Simulation summary

Q: What does r2SCAN+rVV10 give for ZrMnCoGe [#216] (ε_biax = +3% in the (001) plane)?
A: The volume per atom is 13.9 Å³/atom.

Q: What does EAM (force field) give for Ta3W2Mo [#156]?
A: The volume per atom is 16.8 Å³/atom.

Q: What does rVV10 give for CaSnCl4 [#12]?
A: The volume per atom is 28.7 Å³/atom.

Task: estimate the HISS result for Pd2InF8 [#12] ([010] axis strained uniaxially by +0.5%).
Answer: volume per atom 14.0 Å³/atom

Q: What does r2SCAN+SOC give for Nb4TiMo3 [#123]?
A: The volume per atom is 16.9 Å³/atom.

Task: estimate the LDA+SOC result for Sr2PtH4 [I4/mmm] (-2% biaxial strain in the (001) plane).
Answer: volume per atom 13.1 Å³/atom

Task: estimate the GGA-PBEsol result for Lu2ZrInO [P4/mmm].
Answer: volume per atom 18.8 Å³/atom

Task: estimate the r²SCAN result for Ti4NbCo [#123].
Answer: volume per atom 16.0 Å³/atom

Task: estimate the GGA-PBEsol result for PtNi2Si [#140].
Answer: volume per atom 11.8 Å³/atom

Q: What does AM05 give for Zn2AlPN4 [#82]?
A: The volume per atom is 10.4 Å³/atom.

Task: estimate the GGA-PBEsol result for TaAlB [Cmcm].
Answer: volume per atom 12.4 Å³/atom

Q: What does r2SCAN+D3(BJ) give for HfZrTiS6 [#156]?
A: The volume per atom is 21.4 Å³/atom.

Q: What does GGA-PBEsol give for In5N4P [R3m] (-0.75% uniaxial strain along [0001])?
A: The volume per atom is 17.1 Å³/atom.

Q: What does r²SCAN give for B4P2AsSb [Pmm2] (at 5 GPa)?
A: The volume per atom is 13.2 Å³/atom.

Q: What does GGA-PBEsol give for Zn7SeS5Te [#8]?
A: The volume per atom is 20.7 Å³/atom.

Experimentally, Mo2N (I41/amd) has a volume of 11.76 Å³/atom (diffraction).
Task: estimate the PET-OMat-S (machine-learned potential) result for dimolybdenum nitride (Mo2N) [#59].
Answer: volume per atom 12.1 Å³/atom